First-principles data

## AlSb2Te2Cl4 (P-1)
r2SCAN+rVV10 results
cell volume per atom: 31 Å3/atom

## As1 In1 Te3 (#160), neutral vacant As site, As-rich conditions
r2SCAN+rVV10 results
formation enthalpy: 0.9 eV

## scheelite zirconium orthogermanate
HSE06 with spin-orbit coupling where it matters, at 300 K results
m*_DOS,e (HSE06): 3.51 m_0

## Ag2 Hg1 Se2 Sn1 Te2 (#5), neutral vacant Se site
r2SCAN+rVV10 results
change in net magnetic moment per vacancy: 0.00 μ_B

## K2 Mg1 S4 Sn1 (#82)
hybrid DFT (HSE06) results
enthalpy of formation: -1.2 eV atom⁻¹

## La2Ta2(TeO4)(PO4)4(SO4) (P1)
hybrid DFT (HSE06) results
net spin moment: 0.0 μ_B/atom

## tetragonal BiOCl (P4/nmm)
DFT (r2SCAN) results
shear modulus: 29 GPa
Young's modulus (Y): 72 GPa

## Cd3 In6 Mg2 (#2), pH: 7
a Pourbaix diagram (r2SCAN, with tabulated energies of ions and oxides) results
aqueous decomposition free energy ΔG_pbx at 1.23 V and pH 7: 4.36 eV atom⁻¹
fraction of atoms, not counting oxygen and hydrogen, that pass into solution or the gas phase at pH 7 and a potential of 1.23 V: 46 %
Pilling–Bedworth ratio for the O-containing solids formed at pH 7 and 1.23 V: 1.5